| crystal | space group | case | lab value | theory | remark | result |
|---|---|---|---|---|---|---|
| ordered Sb2S1.5Te1.5 | Immm | P = 4 GPa | - | LDA | - | cell length a 3.635 angstrom; cell parameter along the b axis 5.820 angstrom; c 22.70 angstrom; D_calc 6.679 g/cm³; average distance from each atom to its closest neighbor 2.786 angstrom; min. Sb–1NN distance 2.691 angstrom |
| IrNi | P4/mmm | - | - | PET-OMat-S (machine-learned potential) | - | volume 12.7 Å³/atom |
| C4Hf3Ta | P4/mmm | - | - | PBE | - | ΔEf -0.94 eV per atom |
| Mg5Zn2O7 | I4/mmm | - | - | PBE | - | B0 156 GPa |
| Cd2MgO6Zn3 | P3m1 | biaxially strained by +1% in the (0001) plane | - | LDA | doubtful: the gap is so narrow that the bands may be inverted | reciprocal of the direction-averaged inverse hole effective mass 0.431 m_0 |
| rhombohedral BN | - | - | optical gap = 5.95 eV (3-layer polytype, 8 K, micro-photoluminescence) | PBE | - | calculated bandgap 4.13 eV |
| Ta2Te5 | I4/mmm | - | - | PBEsol | - | density of electronic states g(E) within roughly 0.2 eV on either side of the Fermi level 0.640 states/eV per atom; elastic modulus C11 61.76 GPa; elastic modulus C12 63.92 GPa; elastic modulus C13 28.78 GPa; elastic modulus C33 37.05 GPa; elastic modulus C44 6.18 GPa |
| ordered Cd0.5Zn0.5Te | P3m1 | - | - | PET-OMat-S (machine-learned potential) | - | ΔEf -0.45 eV per atom |
| Ag2AlCo | P3m1 | - | - | r2SCAN | - | density of electronic states g(E) within roughly 0.2 eV on either side of the Fermi level 0.386 states/eV per atom; average vF 5.970 10⁵ m/s; spin polarisation of the electronic states near the Fermi level -12.70 % |
| CdS | P6_3mc | P63mc before relaxation | CdS (hexagonal, P63mc): formation enthalpy = -161.9 kJ/mol, or -0.839 eV/atom | PBEsol | - | ΔEf -0.62 eV per atom |
| Al4La | I4/mmm | - | - | PBE | - | ρ × λ parallel to the c axis 10.36 10⁻¹⁶ Ω m² |
| PtSTe | P3m1 | P = 1.5 GPa | - | r²SCAN+D3(BJ) | - | volume change -2.619 % |